DFT results

[MACE-MPA-0 (machine-learned potential)] BaCdSe2 (space group P63/mmc): single-crystal elastic constant C44 = 13.08 GPa, ν (Hill average) = 0.397, longitudinal sound velocity vl (polycrystalline) = 3.155 km s⁻¹, transverse sound velocity vt of the polycrystalline aggregate = 1.304 km s⁻¹, θD from the mean sound velocity = 141.8 K
[HSE03+SOC] MgPtAs (magnesium platinum arsenide) (space group F-43m): volume per atom = 18.5 Å3/atom
[PBEsol] Be2GeP4Sn (space group I-4): volume per atom = 18.4 Å3/atom
[PBEsol] Mg2Cd3Te5 (magnesium cadmium telluride) (space group I-4m2), +1.6% uniaxial strain along [100] (remark: without LO-TO splitting): top zone-centre optical mode = 271 cm⁻¹
[r²SCAN+rVV10] BrS (space group Aea2), at 2 GPa: volume per atom = 25.2 Å3/atom [experiment: BrS (Aea2) at ambient pressure: volume 30.02 Å³/atom (diffraction)]
[SevenNet-l3i5 (machine-learned potential)] YScTa (space group I4mm): volume per atom = 23.5 Å3/atom
[r2SCAN] IrN2 (iridium nitride) (space group P21/c), -0.75% uniaxial strain along [100]: calculated direct band gap = 1.116 eV
[PET-MAD-S 1.6 (machine-learned potential)] Sr2RuRhSi2 (strontium ruthenium rhodium silicide) (space group P-4m2): volume per atom = 23.0 Å3/atom
[r²SCAN0] Al3AsSb2 (space group P3m1), at 2 GPa: calculated E_gap = 2.01 eV
[WC] AgAs2CuGa4Te4 (space group C222): Γ-point frequency of the computational cell's topmost phonon branch = 246.1 cm⁻¹, mixing energy relative to CuGa2AsTe2 and AgGa2AsTe2 in the I-4m2 structure = 4.774 meV per atom
[r2SCAN] CoPtF6 (cobalt platinum fluoride) (space group R-3), -1.6% biaxial strain in the (10-10) plane (remark: without LO-TO splitting): top zone-centre optical mode = 567 cm⁻¹
[PBEsol] In2GaAlSb4 (indium gallium aluminum antimonide) (space group Pm) (remark: without LO-TO splitting): top zone-centre optical mode = 303 cm⁻¹
[PET-MAD-S 1.6 (machine-learned potential)] Cd2STe4Zn3 (space group R3m): bulk modulus B = 45 GPa
[r2SCAN] intermetallic YIr2Ga2 (space group I4/mmm): lowest q = 0 optical phonon frequency ν_opt (minus sign if imaginary) = 95.28 cm⁻¹
[r2SCAN] VMoC2 (vanadium molybdenum carbide) (space group R3m): intrinsic resistivity at 300 K = 23.3 μΩ·cm
[HISS] YGaH6 (yttrium gallium hydride) (space group R-3m), -1% biaxial strain in the (0001) plane: calculated E_gap = 0.00 eV
[SevenNet-l3i5 (machine-learned potential)] LiZnGe (lithium zinc germanide) (space group F-43m): volume per atom = 17.5 Å3/atom [experiment: LiZnGe (P-6m2): volume 16.49 Å³/atom (diffraction)]
[HSE06+BSE] Ca2GaNbO6 (calcium gallium niobium oxide) (space group I4/m): exciton binding energy (lowest direct state) = 0.933 eV, optical gap (lowest bright exciton) = 4.716 eV, 589 nm refractive index with excitonic contributions included = 2.205
[PBEsol] BaTiV2O8 (barium titanium vanadium oxide) (space group P-3m1): calculated E_gap = 2.27 eV
[LDA] cinnabar-type HgO, +0.8% uniaxial strain along [0001]: lowest q = 0 optical phonon frequency ν_opt (minus sign if imaginary) = 35.07 cm⁻¹
[PBEsol] CsRbTe2 (cesium rubidium telluride) (space group Pmc21), -1% biaxial strain in the (001) plane: lowest q = 0 optical phonon frequency ν_opt (minus sign if imaginary) = 21.73 cm⁻¹
[HSE06] Ge3Mo2Si (space group C2): mean density of states in a window of roughly ±0.2 eV centred on EF = 0.067 states/eV per atom
[B1WC] AgAsCaO4 (space group I-4): calculated E_gap = 3.27 eV
[PET-OMat-S (machine-learned potential)] NaGaO2 (sodium gallium oxide) (space group R-3m), +3% biaxial strain in the (0001) plane, other dimensions held (remark: without LO-TO splitting): top zone-centre optical mode = 506 cm⁻¹
[PBEsol] BaSrHgSb2 (barium strontium mercury antimonide) (space group Cmc21): volume per atom = 33.9 Å3/atom
[PBEsol+SOC] intermetallic TiFeNiAl (space group F-43m), +4.5% biaxial strain in the (001) plane, other dimensions held: mean density of states in a window of roughly ±0.2 eV centred on EF = 0.681 states/eV per atom, largest atomic spin magnetic moment = 0.791 μ_B, largest magnitude of the atomic orbital moment μL = 0.020 μ_B
[r2SCAN] Mg5ZnO6 (magnesium zinc oxide) (space group P2/m): formation enthalpy = -2.80 eV atom⁻¹
[WC] Ba2SrO3 (barium strontium oxide) (space group P-3m1): calculated direct band gap = 2.264 eV
[BEEF-vdW] CS14 (space group R-3m): lowest q = 0 optical phonon frequency ν_opt (minus sign if imaginary) = 21.39 cm⁻¹
[DD-RSH-CAM] MgY2SnO6 (magnesium yttrium tin oxide) (space group R-3): calculated E_gap = 7.17 eV
[SCAN+rVV10] intermetallic Nb2Pt3 (space group I4/mmm): mean density of states in a window of roughly ±0.2 eV centred on EF = 0.809 states/eV per atom
[DD-r²SCANH] MnGa2S4 (manganese gallium sulfide) (space group I-4), -3% biaxial strain in the (001) plane: calculated E_gap = 3.52 eV [experiment: unstrained MnGa2S4 (I-4): band gap 3.47 eV (single crystal, in the basal plane, spectroscopic ellipsometry)]